Simulation summary

| Crystal | Space group | System | Theory | Remark | Result | experimental value |
|---|---|---|---|---|---|---|
| CoNi2Cu3 | Pmmm | -1% uniaxial strain along [010] | MACE-MPA-0 (machine-learned potential) | - | ΔE vs. the undeformed cell 0.394 meV/atom; σ (uniaxial, tension positive) -1.090 GPa | - |
| Co3NiTe4 | P2/m, monoclinic | - | DFT-PBE | - | V/N 17.8 A^3/atom | - |
| RuCuAl | F-43m, cubic | -3% biaxial strain in the (111) plane | DFT-PBE | without LO-TO splitting | highest phonon wavenumber at q = 0 (without LO–TO splitting) 285 1/cm | - |
| ZrCuSi2 | P4/nmm, tetragonal | -3% biaxial strain in the (001) plane | DFT-PBE | - | V/N 15.2 A^3/atom | - |
| LaTiBiO6 | P312, trigonal | - | PBEsol+U | - | electron effective mass m* 0.58 m0 | - |
| K3NbO8 | I-42m, tetragonal | - | DFT (r2SCAN) | - | electron effective mass m* 2.49 m0 | - |
| LaLuAl2O6 | P-3m1, trigonal | - | DFT (r2SCAN) | - | ρ 6.223 g/cc; average nearest-neighbor distance 1.939 Å; lattice parameter a 3.542 Å; unit-cell parameter c 11.39 Å; avg. NN distance at the Lu site (6 neighbors) 2.253 Å | - |
| ordered Sn0.5Si0.5C | P-4m2, tetragonal | -1.6% uniaxial strain along [100] | DFT-PBE | - | V/N 13.0 A^3/atom | - |
| Ba3Zr2S4Te3 | I4mm, tetragonal | - | DFT-PBE | - | lattice parameter a 5.114 Å; unit-cell parameter c 29.68 Å; ρ 4.729 g/cc; average nearest-neighbor distance 2.787 Å; min. Zr–1NN distance 2.361 Å; maximum first-shell Zr–neighbour separation r_max 2.784 Å | - |
| ordered Si0.5Ge0.5 | Pmma, orthorhombic | -3% biaxial strain in the (100) plane | DFT-PBE | doubtful: so small a gap may close between the k-points | calculated band gap E_g 0.02 eV | Si0.5Ge0.5 (alloy, amorphous): optical gap 1.45 eV (film, hydrogenated a-Si,Ge:H, about 50 at.% Ge, glow discharge, Tauc plot) |
| Hf2ZrSnO8 | P1 | +2.4% uniaxial strain along [001] | DFT (r2SCAN) | doubtful | hole effective mass (harmonic mean over directions) 2.140 m0 | - |
| Pt3Pd4NiSi8 | Pm | -3% uniaxial strain along [100] | DFT (LDA) | - | density of electronic states g(E) within roughly 0.4 eV on either side of the Fermi level 0.267 states/eV per atom; ΔE vs. the undeformed cell 7.916 meV/atom; σ (uniaxial, tension positive) -5.753 GPa | - |
| BiPF10 | P-1, triclinic | - | PBE+D3(BJ) | - | V/N 15.1 A^3/atom | - |
| Ca3MnO4 | Pm-3m, cubic | - | DFT-PBEsol | - | largest on-site spin moment 4.345 Bohr magnetons | - |
| BiCl3 | - | free-standing 2D crystal | DFT (LDA) | - | electron affinity (EA) 4.60 eV | - |
| Sc4YN5 | R-3m, rhombohedral | - | PET-OMAD-S (machine-learned potential) | - | lowest optical phonon frequency at Γ (imaginary shown as negative) 116.5 1/cm | - |
| LiZr2NiIn | Cmmm | +1% biaxial strain in the (001) plane | DFT-PBE | - | maximum first-shell Zr–neighbour separation r_max 3.527 Å; (001) out-of-plane strain -1.035 % | - |
| NaNiMo2O8 | P2/c, monoclinic | - | DFT (r2SCAN) | - | largest on-site spin moment 1.940 Bohr magnetons | - |
| VAlB4 | Pmmm, orthorhombic | on the lattice of TaAlB4 | MACE-MPA-0 (machine-learned potential) | without LO-TO splitting | highest phonon wavenumber at q = 0 (without LO–TO splitting) 765 1/cm | - |
| La2Co2O3Se2 | I4/mmm | spins alternating (101) planes | DFT (LDA) | doubtful: it includes the strain energy of another functional's geometry | total energy with respect to the ferromagnetically initialised solution -135.0 meV per Co atom | - |
| IrO2 | P42/mnm, tetragonal | +1.5% biaxial strain in the (001) plane, other dimensions held | MACE-MPA-0 (machine-learned potential) | - | ΔE vs. the undeformed cell 8.034 meV/atom; avg. in-plane stress (+ = tension) 7.466 GPa | - |
| alpha-LiFeO2-type LiInO2 | - | at 10 GPa | PBEsol+D3(BJ) | - | electron effective mass m* 0.32 m0 | - |
| orthorhombic InS | Pnnm, orthorhombic | - | DFT-PBE | doubtful: it relaxed to a cell whose proportions differ from the given one's by over 8% | V/N 25.7 A^3/atom | volume 23.29 Å³/atom (diffraction) |
| Ga5AlAs6 | P3m1, trigonal | +1.6% uniaxial strain along [1-100] | PET-OMAD-S (machine-learned potential) | - | ΔE vs. the undeformed cell 1.829 meV/atom; σ (uniaxial, tension positive) 1.595 GPa | - |